DFT results

Task: estimate the AM05 result for ordered Si0.5Ge0.5 (space group P-4m2, No. 115) ((100)-plane biaxial strain: +1.5%).
Answer: atomic volume 22 Å^3/atom

Q: What does MACE-MPA-0 (machine-learned potential) give for Lu2CoGa8 (space group P4/mmm, No. 123)?
A: The atomic volume is 18 Å^3/atom.

Q: What does PET-OMat-S (machine-learned potential) give for URuGa5 (space group P4/mmm, No. 123) (uniaxial [001] strain of +0.8%)?
A: The atomic volume is 18 Å^3/atom.

Task: estimate the r2SCAN result for Ru2Al3 (space group I4/mmm, No. 139) (2.5 GPa).
Answer: atomic volume 13 Å^3/atom

Task: estimate the PET-OMat-S (machine-learned potential) result for Ag9InSn2 (space group P-6m2, No. 187) ((0001)-plane biaxial strain: +1.5%).
Answer: atomic volume 20 Å^3/atom

Q: What does PBEsol give for Cs2NbI6 (space group Fm-3m, No. 225) ((110)-plane biaxial strain: +2.4%)?
A: The atomic volume is 42 Å^3/atom.

Q: What does PBEsol give for Mg4LaAl3 (space group P4/mmm, No. 123)?
A: The atomic volume is 24 Å^3/atom.

Task: estimate the PET-OMat-S (machine-learned potential) result for NaBSe2 (space group I-42d, No. 122).
Answer: atomic volume 20 Å^3/atom

Task: estimate the N12 result for YZnAl (space group Imm2, No. 44).
Answer: atomic volume 20 Å^3/atom

Q: What does SevenNet-l3i5 (machine-learned potential) give for TiRhCoGe (space group R3m, No. 160) ((0001)-plane biaxial strain: -0.8%)?
A: The atomic volume is 14 Å^3/atom.

Task: estimate the r2SCAN result for La4In5S13 (space group Pbam, No. 55).
Answer: atomic volume 24 Å^3/atom
In the lab, it shows a volume of 23.38 Å³/atom (diffraction).

Task: estimate the PBEsol result for YPd2In3 (space group P6/mmm, No. 191).
Answer: atomic volume 21 Å^3/atom

Task: estimate the r2SCAN+rVV10 result for Pd3In2Sn3 (space group R-3m, No. 166).
Answer: atomic volume 20 Å^3/atom

Q: What does PBEsol give for Ta3Nb4Co6 (space group R-3m, No. 166) ((0001)-plane biaxial strain: -1.5%)?
A: The atomic volume is 14 Å^3/atom.

Task: estimate the rVV10 result for V2MoSe6 (space group P1, No. 1) (P1 atomic arrangement).
Answer: atomic volume 21 Å^3/atom

Q: What does PBEsol give for ordered RaSrSi0.5Ge0.5 (space group P-4m2, No. 115)?
A: The atomic volume is 40 Å^3/atom.